Simulation summary

compound; symmetry; system; theory; remark; result; expt.
Pb4 S3 Se2 Sn1; Imm2, #44; -1% biaxial strain parallel to (100); r²SCAN; -; computed E_gap 0.26 eV; -
SiGe7; P-4m2; -2% uniaxial strain along [110]; r²SCAN; -; frequency of the lowest Γ-point optical mode (negative values denote imaginary frequencies) 74.23 1/cm; -
Li5 Pt1; P4/mmm, #123; -; HSEsol; -; average DOS within approximately ±0.2 eV of the Fermi level 0.279 states/eV per atom; -
silver indium selenide (AgInSe2); R-3m, #166; -0.75% biaxial strain parallel to (11-20); r²SCAN; -; "average DOS within approximately ±0.2 eV of the Fermi level 0.215 states/eV per atom; average Fermi velocity 3.527 10⁵ m/s; E_strained − E_unstrained 0.864 meV atom⁻¹; mean in-plane stress σ_∥ (positive = tensile) -0.826 GPa"; -
delafossite CuAlO2; R-3m; -2% uniaxial strain along [0001]; r²SCAN; -; cell volume per atom 9.8 Å^3/atom; unstrained CuAlO2 (R-3m): volume = 10.04 Å³/atom (diffraction)
Ag1 Ir10 Ni1; I4/mmm, #139; -; HSE06; -; average DOS within approximately ±0.4 eV of the Fermi level 0.696 states/eV per atom; -
Ba1 O10 Si2 Sr5; Fmm2, #42; biaxially strained by -3.6% in the (001) plane, cell otherwise fixed; HSE06; -; computed lowest direct bandgap 5.453 eV; -
Ca3 Ge1 O8 Sr3; C2/m, #12; -1.5% biaxial strain parallel to (001); r²SCAN; without LO-TO splitting; highest optical phonon frequency at Γ 566 1/cm; -
A15 V3Pb; -; -; SCAN; -; average DOS within approximately ±0.2 eV of the Fermi level 1.251 states/eV per atom; -
MnInAl2; I4/mmm; -; PBEsol+SOC; -; net spin moment 0.48 μB per atom; -
Al1 As2 Ga5 Sb4; P3m1, #156; -; PBEsol; -; cell volume per atom 26.7 Å^3/atom; -
cuprite (cuprous oxide); -; +1.5% strain applied along the [110] axis; HSE06; -; computed E_gap 2.06 eV; unstrained Cu2O (Pn-3m): band gap = 2.1 eV (298 K)